First-principles data

1. Zr2TiGeO8 (Cmm2), P-on-O substitution (site 1 of 4), site fraction 1/16: r2SCAN length of lattice vector a 6.569 angstrom, lattice parameter b 6.785 angstrom, unit-cell edge length c 6.338 angstrom, average distance from the dopant site to its 3 nearest neighbors 2.387 angstrom, change in average atomic volume 3.634 %
2. GeSi6 (I4_1/amd), As-on-Si substitution (site 2 of 3), x_As = 8.33%: r2SCAN length of lattice vector a 3.890 angstrom, unit-cell edge length c 38.12 angstrom, average distance from the dopant site to its 4 nearest neighbors 2.409 angstrom, change in average atomic volume 0.550 %
3. stannite Cu2ZnGeSe4 (I-42m), Re substituting for Cu, 1 in 8: r2SCAN length of lattice vector a 5.634 angstrom, unit-cell edge length c 11.24 angstrom, average distance from the dopant site to its 4 nearest neighbors 2.379 angstrom, change in average atomic volume 2.385 %
4. HfNbSeTe3 (Pm): r²SCAN+D3(BJ) length of lattice vector a 6.516 angstrom, lattice parameter b 3.751 angstrom, unit-cell edge length c 6.694 angstrom
5. Mn5FeGe3 (P63/mcm): r2SCAN length of lattice vector a 7.354 angstrom, unit-cell edge length c 5.287 angstrom
6. Ga2AlPSb2 (Cm), As substituting for Sb, 1 in 10: r2SCAN length of lattice vector a 7.189 angstrom, lattice parameter b 12.49 angstrom, unit-cell edge length c 4.153 angstrom, average distance from the dopant site to its 4 nearest neighbors 2.491 angstrom, change in average atomic volume -1.565 %
7. RhCo6 (I4/mmm), Al-on-Co substitution (site 2 of 3), site fraction 1/30: PBEsol length of lattice vector a 2.527 angstrom, unit-cell edge length c 24.18 angstrom, average distance from the dopant site to its 12 nearest neighbors 2.524 angstrom, change in average atomic volume 0.551 %
8. TiTa3RuCo7 (R3m), Pd-on-Ru substitution, site fraction 1/4: PBEsol length of lattice vector a 4.708 angstrom, unit-cell edge length c 23.43 angstrom, average distance from the dopant site to its 6 nearest neighbors 2.449 angstrom, change in average atomic volume 0.216 %
9. Pt4NiCuAl9 (Cm): r2SCAN length of lattice vector a 7.136 angstrom, lattice parameter b 4.120 angstrom, unit-cell edge length c 17.13 angstrom
10. Ca2AuAg (Fm-3m): r2SCAN length of lattice vector a 7.279 angstrom
11. B4 magnesium selenide, Ir-on-Mg substitution, x_Ir = 2.78%: HSE06 length of lattice vector a 4.224 angstrom, unit-cell edge length c 6.814 angstrom, average distance from the dopant site to its 4 nearest neighbors 2.523 angstrom, change in average atomic volume -0.198 %
12. AlB4N3P2 (Imm2), Ge-on-P substitution, site fraction 1/10: PBEsol length of lattice vector a 2.955 angstrom, lattice parameter b 14.82 angstrom, unit-cell edge length c 4.224 angstrom, average distance from the dopant site to its 3 nearest neighbors 1.996 angstrom, change in average atomic volume 0.276 %
13. tetragonal silver cadmium iodide (I-42m): HSE06 length of lattice vector a 9.352 angstrom, lattice parameter b 9.352 angstrom, unit-cell edge length c 12.81 angstrom, crystal density 4.954 g/cm3, mean distance to the closest neighbouring atom 2.834 angstrom, mean bond length at the Ag site for 4-fold coordination 2.864 angstrom
14. ZrRuNiIn (F-43m), Hf-on-Zr substitution, site fraction 1/8: r2SCAN length of lattice vector a 6.377 angstrom, average distance from the dopant site to its 8 nearest neighbors 2.745 angstrom, change in average atomic volume -0.193 %
15. IrRhNi2Al4 (P4/mmm), Fe-on-Ni substitution, site fraction 1/8: PBEsol length of lattice vector a 2.938 angstrom, unit-cell edge length c 11.59 angstrom, average distance from the dopant site to its 8 nearest neighbors 2.481 angstrom, change in average atomic volume -0.221 %
16. Ti3Al (P63/mmc): r2SCAN length of lattice vector a 5.750 angstrom, unit-cell edge length c 4.629 angstrom; vs experimental value: a = 5.765, c = 4.625 Å
17. HP3-silicon disulfide, Rh-on-Si substitution, site fraction 1/8: r2SCAN length of lattice vector a 5.578 angstrom, unit-cell edge length c 8.659 angstrom, average distance from the dopant site to its 4 nearest neighbors 2.237 angstrom, change in average atomic volume 0.808 %
18. InGa5AlSb7 (Cm): r2SCAN length of lattice vector a 7.588 angstrom, lattice parameter b 4.379 angstrom, unit-cell edge length c 25.21 angstrom
19. L12 TiIr3 (Pm-3m), Cd-on-Ir substitution, site fraction 1/24: r2SCAN length of lattice vector a 3.863 angstrom, average distance from the dopant site to its 12 nearest neighbors 2.785 angstrom, change in average atomic volume 0.953 %
20. AgAlSnSe4 (Imma): r2SCAN length of lattice vector a 7.708 angstrom, lattice parameter b 7.959 angstrom, unit-cell edge length c 11.00 angstrom
21. Sr2Cu3O5 (Cmmm): r2SCAN length of lattice vector a 3.915 angstrom, lattice parameter b 19.33 angstrom, unit-cell edge length c 3.473 angstrom, crystal density 5.634 g/cm3, mean distance to the closest neighbouring atom 2.047 angstrom, minimum interatomic distance 1.887 angstrom; vs experimental value: a = 3.929 Å (290 K, powder X-ray diffraction, on the paper's own axes)
22. NbMo2CrC2 (P3m1): r2SCAN length of lattice vector a 3.029 angstrom, unit-cell edge length c 9.219 angstrom
23. AgInSe2O8 (C2/m), S-on-O substitution (site 2 of 3), site fraction 1/32: HSE06 length of lattice vector a 8.661 angstrom, lattice parameter b 5.601 angstrom, unit-cell edge length c 8.022 angstrom, mean distance between the dopant and the closest atom 2.106 angstrom, change in average atomic volume 3.621 %
24. Ti2Sn (P6_3/mmc), Lu-on-Ti substitution (11-fold site), x_Lu = 4.17%: r2SCAN length of lattice vector a 4.754 angstrom, unit-cell edge length c 5.652 angstrom, average distance from the dopant site to its 11 nearest neighbors 3.010 angstrom, change in average atomic volume 1.605 %
25. Sc4RuCu2Ga (R-3m): r2SCAN length of lattice vector a 4.596 angstrom, unit-cell edge length c 22.61 angstrom, crystal density 5.752 g/cm3, mean distance to the closest neighbouring atom 2.762 angstrom, minimum interatomic distance 2.720 angstrom
26. LaCu2Zn2 (I4/mmm): r2SCAN length of lattice vector a 4.111 angstrom, unit-cell edge length c 10.71 angstrom
27. Zn6S5Se (C2): HSE06 length of lattice vector a 12.23 angstrom, lattice parameter b 5.470 angstrom, unit-cell edge length c 7.737 angstrom, crystal density 4.271 g/cm3, mean distance to the closest neighbouring atom 2.357 angstrom, ∠(a, c) of the conventional cell 108.4 degrees
28. ZrSnS2Se2 (C2/m), Sb-on-Sn substitution, site fraction 1/6: r²SCAN+D3(BJ) length of lattice vector a 13.76 angstrom, lattice parameter b 3.718 angstrom, unit-cell edge length c 6.586 angstrom, average distance from the dopant site to its 6 nearest neighbors 2.655 angstrom, change in average atomic volume 0.105 %
29. LiLaPd (P-62m): PBEsol length of lattice vector a 7.319 angstrom, unit-cell edge length c 4.188 angstrom, crystal density 6.469 g/cm3, mean distance to the closest neighbouring atom 2.842 angstrom, mean bond length at the Li site for 6-fold coordination 2.826 angstrom
30. cubic Laves phase TiCo2, Sc-on-Co substitution, site fraction 1/16: r2SCAN length of lattice vector a 6.661 angstrom, average distance from the dopant site to its 6 nearest neighbors 2.418 angstrom, change in average atomic volume 3.801 %
31. PtAu2 (I4/mmm), Ni substituting for Pt, 1 in 9: r2SCAN length of lattice vector a 2.878 angstrom, unit-cell edge length c 11.99 angstrom, average distance from the dopant site to its 12 nearest neighbors 2.810 angstrom, change in average atomic volume -0.836 %
32. PdAu (R-3m), Ag-on-Au substitution, site fraction 1/16: r2SCAN length of lattice vector a 2.852 angstrom, unit-cell edge length c 13.82 angstrom, average distance from the dopant site to its 12 nearest neighbors 2.837 angstrom, change in average atomic volume -0.087 %